Compound  Space group  System  Theory  Calculated energy gap [eV]  experimental value
fluorite-type PtGa2  -  -  DFT (LDA)  0.00  band gap 0 eV (CaF2 type, a metal, no gap)
ZrPd2  #139  -  rSCAN  0.00  -
cooperite (platinum(II) sulfide)  -  pressure: 6 GPa  GW (G0W0@PBE)  1.10  PtS (tetragonal, B17, P42/mmc) at ambient pressure: optical gap 0.8 eV (polycrystal)
Al2SeS  #160  -  PBEsol+D3(BJ)  1.01  -
BeTe (beryllium telluride)  #216  pressure: 6 GPa  LAK  2.42  BeTe (F-43m) at ambient pressure: band gap 2.8 eV
xenotime yttrium phosphate  #141  -  hybrid DFT (HSE06)  7.96  optical gap 8.55 eV (powder, 7 K, exciton peak in VUV luminescence excitation spectrum)
BaAlGeH  P3m1  -  GW (G0W0@PBE)  1.13  -
AlN  F-43m  -  GW (G0W0@PBE)  4.74  band gap 5.34 eV (zincblende)
NiAs2 (nickel diarsenide)  #205  lattice parameters set to PtAs2 values  HSE03  0.00  unstrained NiAs2 (β, rammelsbergite, marcasite type, Pnnm): band gap 0.05 eV (ceramic, approximate thermal gap from 400-500 K data, sintered sample, resistivity versus temperature)
BaCl2  Fm-3m  on the lattice of SrCl2  hybrid DFT (HSE06)  7.38  -
cubic SrF2  Fm-3m  -  GW (G0W0@PBE)  10.18  -
rock-salt cadmium sulphide  -  -  DFT (LDA)  0.00  CdS (wurtzite, zincblende): band gap 2.42 eV (300 K, direct)